According to HSE06+D3(BJ), Sc₂S₂BrI (Pmm2) (remark: without LO-TO splitting) has an ω_max(Γ) of 352 1/cm.
At the CHGNet 0.3.0+D3(BJ) (machine-learned potential) level, Nb₂O₂IBr₃ (P1) shows a volume of 23.5 A^3/atom.
At the DFT (PBEsol) level, BeGeN₂ (I4̄2d) shows a bulk modulus K of 203 GPa.
According to rigid-ion Morse (force field), Sc₂Sr₂O₅ (C2/m) (external pressure of 10 GPa) has a volume of 13.1 A^3/atom.
According to PET-OMat-S (machine-learned potential), AlRu (P4/mmm) has a formation energy of -0.63 eV/atom. When AlRu (Pm-3m) is measured, the formation enthalpy is -120 kJ/mol.
At the DFT (PBEsol) level, Be₂Li₃NaTe₂S₂ (Cm) shows a computed band gap of 2.60 eV.
At the r2SCAN meta-GGA level, HfGe₂TiO₈ (Cmmm) shows a density of 6.640 g/cc, a mean NN distance of 1.922 angstrom, an a-axis length of 6.433 angstrom, a cell length b of 6.534 angstrom, a length of lattice vector c of 5.944 angstrom and an average of the 6 shortest interatomic distances from the Ge site of 1.916 angstrom.
At the BEEF-vdW level, Cd₃Sn₂S₂Te₃ (C2/m) (at the lattice parameters of Sn₂Ge₃S₂Te₃) (remark: doubtful: it relaxed to a cell whose proportions differ from the given one's by over 8%) shows a computed direct gap E_g,dir of 0.840 eV.
According to BEEF-vdW, Bi₄Zr₄Ag₃Zn (I4mm) (at the lattice parameters of Mg₃ZnZr₄Bi₄) has an electronic density of states near the Fermi level (within about 0.4 eV) of 0.852 states/eV per atom.
According to DFT (PBEsol), ZnMgO₂ (P6₃mc) has a lowest Γ-point phonon frequency excluding acoustic modes (imaginary reported as negative) of 77.72 1/cm, a lattice thermal conductivity at 300 K, averaged over x, y and z of 36.21 W/(m·K), a κ_lat ⊥ c at 300 K of 42.25 W/(m·K), a c-axis lattice thermal conductivity at 300 K of 24.13 W/(m·K) and an isotopically pure lattice thermal conductivity κ_pure at 300 K, averaged over x, y and z of 39.30 W/(m·K).
At the r2SCAN meta-GGA level, Al₃LuO₆ (R3) shows a density of 6.142 g/cc, a mean NN distance of 1.897 angstrom, an a-axis length of 4.991 angstrom, a length of lattice vector c of 13.23 angstrom and an average bond length from Al to its 6 closest atoms of 1.930 angstrom.
According to r2SCAN meta-GGA, Cd₆S₅Se (P3m1) (remark: without LO-TO splitting) has an ω_max(Γ) of 294 1/cm.
According to r2SCAN meta-GGA, Mg₂SSe (R3̄m) ((0001)-plane biaxial strain: -3%) has an E_strain of 18.85 meV atom⁻¹ and an average of the two in-plane principal stresses (tension taken as positive) of -5.524 GPa.
At the optB88-vdW level, CdAg₂I₄ (P4̄2m) shows an effective mass of electrons of 0.24 mₑ.
At the DD-RSH-CAM+SOC level, RuScNaH₆ (F4̄3m) (at the lattice parameters of NaYRuH₆) shows a computed band gap of 4.35 eV.
At the DFT (PBEsol) level, Al₂Ga₂P₃Sb (P3m1) shows a polycrystalline shear modulus in the Voigt-Reuss-Hill approximation of 38.04 GPa, an aggregate Young's modulus Y (VRH) of 97.45 GPa, a c11 of 127.1 GPa, a c12 of 53.58 GPa, a c13 of 37.81 GPa and a c33 of 155.3 GPa.
At the r2SCAN meta-GGA level, CdPbTe2 (R3m) shows a direction-averaged hole mass m_h (harmonic mean) of 0.561 mₑ.
At the MACE-MPA-0 (machine-learned potential) level, PbSnSSe (Cm) shows a formation energy of -0.49 eV/atom.
At the AM05 level, Ti4NbVSi4 (P4/m) shows an electronic density of states near the Fermi level (within about 0.4 eV) of 0.560 states/eV per atom and a ΔH_mix relative to Ti₂NbSi₂ (P4/mbm) and Ti₂VSi₂ (P4/mbm) of 6.982 meV atom⁻¹.
At the r2SCAN meta-GGA level, TlScLi₂S₂Se₂ (P1) (-2.25% [010] uniaxial strain) shows a lowest Γ-point phonon frequency excluding acoustic modes (imaginary reported as negative) of 62.84 1/cm.
According to HSE06 hybrid DFT, Zn₂HgMg₂Te₅ (R3m) has a density of 5.262 g/cc, a mean NN distance of 2.730 angstrom, an a-axis length of 4.487 angstrom, a length of lattice vector c of 55.27 angstrom and an average of the 4 shortest interatomic distances from the Te site of 2.754 angstrom.
At the HISS level, B2 RuZr (Pm3̄m) shows a computed band gap of 0.00 eV.
According to DFT-LDA, ZnAsS₃ (C2/m) ((001)-plane biaxial strain: +1.5%) has a volume of 20.0 A^3/atom.
According to PET-OMAD-S (machine-learned potential), C₂Si₃Ge₅ (R3m) (remark: without LO-TO splitting) has an ω_max(Γ) of 639 1/cm.
At the r2SCAN meta-GGA level, corundum V₂O₃ (R3̄c) (remark: doubtful) shows a volume of 10.0 A^3/atom. Measurements on V2O3 (R-3c) find a volume of 9.88 Å³/atom (diffraction).
According to DFT (PBEsol), ZnCdBe₂Se₄ (R3m) (remark: without LO-TO splitting) has an ω_max(Γ) of 545 1/cm.
At the HISS level, Zr₃Te (Pm3̄m) (at the lattice parameters of Ti₃Te) shows a computed band gap of 0.00 eV.
According to DFT-LDA, Ga₄PAsSb₂ (Amm2) has a bulk modulus K of 65 GPa.
At the HSE06 hybrid DFT level, Zr₄Ge₂CN (P3̄m1) shows a c33 of 295.1 GPa, a c44 of 122.5 GPa, a Poisson's ratio (Hill) of 0.249, a longitudinal wave speed c_L in a polycrystal of 6.555 km s⁻¹, a transverse sound velocity v_t of the polycrystalline aggregate of 3.789 km s⁻¹ and an elastic Debye temperature θ_D of 497.2 K.
According to SevenNet-l3i5 (machine-learned potential), ZnCuBa₂O₄ (P4/mmm) has a formation energy of -1.76 eV/atom.
According to r²SCAN+D3(BJ), AlGa₂Te₃ (C2/m) has a volume of 30.9 A^3/atom.
At the PET-OMAD-S (machine-learned potential) level, MnTa₃ (P4/mmm) shows a bulk modulus K of 202 GPa.